Computed values

Sn (Pm-3m); SCAN; V/N 28.4 Å3/atom [experimental value: Sn (I41/amd): volume = 27.05 Å³/atom (diffraction)]
tantalum titanium nitride (TaTiN2) (Imm2); optB88-vdW; average DOS within approximately ±0.2 eV of the Fermi level 0.681 states/eV per atom; ⟨vF⟩ 2.426 10⁵ m/s; VRH shear modulus G 193.7 GPa; modulus of elasticity (Hill average) 478.0 GPa; ν (Hill average) 0.234; longitudinal wave speed cL in a polycrystal 7.385 km/s
hafnium tantalum silicide (HfTaSi2) (Pmmn); MACE-MPA-0 (machine-learned potential); formation energy -0.35 eV/atom
K-Eu-Pd-Cu compound KEuPd5Cu5 (Cmm2), +0.75% biaxial strain in the (001) plane; PET-OMat-S (machine-learned potential); ΔE vs. the undeformed cell 0.845 meV per atom; mean in-plane stress (negative in compression) 1.022 GPa
hexagonal Ge2Sb2Te5 (P-3m1); HSE06@PBE; calculated minimum vertical band gap 0.490 eV [experimental value: optical gap = 0.5 eV (hexagonal)]
Zr2NiAuIn (Cmmm); revPBE; min. optical phonon freq. at Γ (imag. as negative) 66.96 cm⁻¹
P, two-dimensional structure, +0.8% biaxial strain in its plane; revPBE; electron affinity (EA) 3.96 eV
GeSi2O6 (C2); rigid-ion Morse (force field); V/N 13.7 Å3/atom
chalcopyrite CuGaSe2 (I-42d); PBEsol+U; V/N 21.5 Å3/atom [experimental value: volume = 21.76 Å³/atom (293 K, diffraction)]
barium palladium mercury oxide (Ba2Pd7Hg3O14) (C2/m), -1.2% uniaxial strain along [001]; DFT (PBE); longest Hg bond length in the first coordination shell 2.424 angstrom; mean lateral strain ε_lat 0.646 %
Rb2Na2PCl (R-3m); PET-OMat-S (machine-learned potential); formation energy -0.67 eV/atom
cobalt manganese boride (CoMn3B2) (Fmm2); DFT (PBEsol) (remark: doubtful: it includes the strain energy of another functional's geometry); formation energy -0.41 eV/atom